Calculated properties

compound  space group  experiment  functional  volume [Å³/atom]
gamma-GaSe  R3m  GaSe (P63/mmc): volume = 24.13 Å³/atom (diffraction)  rev-vdW-DF2  25.0
tetragonal NdScSi  I4/mmm, no. 139  -  r2SCAN+rVV10  24.3
tetragonal ordered ZnSe₀.₂S₀.₈  I4̄, no. 82  -  r2SCAN+rVV10  19.9
orthorhombic Mn₃Fe  Pmmm, no. 47  -  r2SCAN  13.2